Computed values

Task: estimate the PET-OMat-S+D3(BJ) (machine-learned potential) result for PtSSe (C2/m).
Answer: lowest zone-center optical phonon frequency (negative if imaginary) 101.1 1/cm

Q: What does r2SCAN give for rhombohedral CdPbF₆ (R3̄) (using the MgPbF₆ cell parameters)?
A: The mean distance to the closest neighbouring atom is 2.080 Å and the mean distance d_avg of the 6 nearest atoms from the Cd site is 2.195 Å.

Task: estimate the LDA result for tetragonal ScTiAu₂ (P4/mmm).
Answer: magnetization M 0.19 Bohr magnetons per atom

Q: What does r2SCAN give for tetragonal KRb₃Pt₂H₄ (P4̄m2) (uniaxial strain ε = -0.8% along [100])?
A: The lowest zone-center optical phonon frequency (negative if imaginary) is 34.38 1/cm, the mean electronic dielectric constant ε∞ is 3.223 and the static refractive index n(0) averaged over directions is 1.795.

Q: What does LAK give for rhombohedral LaFBrI (R3m) (remark: doubtful: it includes the strain energy of another functional's geometry)?
A: The ΔHf is -3.06 eV per atom.

Q: What does AM05 give for rhombohedral Zr₄CN₃ (R3̄m) (under 9 GPa)?
A: The DOS near EF (about ±0.2 eV) is 0.296 states/eV per atom.

Task: estimate the PBEsol result for rhombohedral Y₂InC (R3̄m).
Answer: cell volume per atom 22.1 Å³ per atom

Task: estimate the r2SCAN result for C15 NbCo₂ (uniaxial strain ε = +2% along [111]).
Answer: cell volume per atom 12.5 Å³ per atom
As measured, unstrained NbCo2 (Fd-3m) has a volume of 12.95 Å³/atom (diffraction).

Task: estimate the PBEsol result for rhombohedral CdZn₆S₇ (R3m) (remark: without LO-TO splitting).
Answer: highest phonon wavenumber at q = 0 (without LO–TO splitting) 345 1/cm

Task: estimate the r2SCAN+rVV10 result for rock-salt ScP (Fm-3m).
Answer: cell volume per atom 18.7 Å³ per atom
Experimentally, it has a volume of 18.74 Å³/atom (diffraction).

Task: estimate the mBEEF result for hcp cobalt metal (P6₃/mmc) (uniaxial strain ε = -1% along [11̄00]) (remark: doubtful: this method may have relaxed the cell to another structure than the given one).
Answer: magnetization M 1.93 Bohr magnetons per atom
Measurements on unstrained Co (P63/mmc) find a saturation moment per atom of 1.7 μB (0 K).

Task: estimate the r2SCAN result for Mg2Zn2STe3 (Pmm2) (+1% uniaxial strain along [100]) (remark: without LO-TO splitting).
Answer: highest phonon wavenumber at q = 0 (without LO–TO splitting) 339 1/cm